Simulation summary

At the DFT (PBE) level, sodium iodide (space group Fm$\bar{3}$m) shows a mean atomic volume of 34.8 A^3/atom. Experiment gives it a volume of 33.90 Å³/atom (diffraction). According to hybrid DFT (HSE06), α-silicon nitride has a theoretical energy gap of 6.10 eV. Experimentally, it has an optical gap of 5.6 eV (powder, diffuse reflectance edge). At the DFT (PBEsol) level, orthorhombic chromium orthovanadate (space group Cmcm) ((010) in-plane biaxial strain of +0.8%) (remark: not the ground state) shows a longest O–neighbour distance in the first coordination sphere of 1.990 Å and an out-of-plane strain ε$_⊥$ for the (010) orientation of -0.803 %. According to PBE+U, Rb$_2$NiZn$_3$F$_{10}$ (space group P$\bar{1}$) has a magnetic moment of 0.12 μB per atom.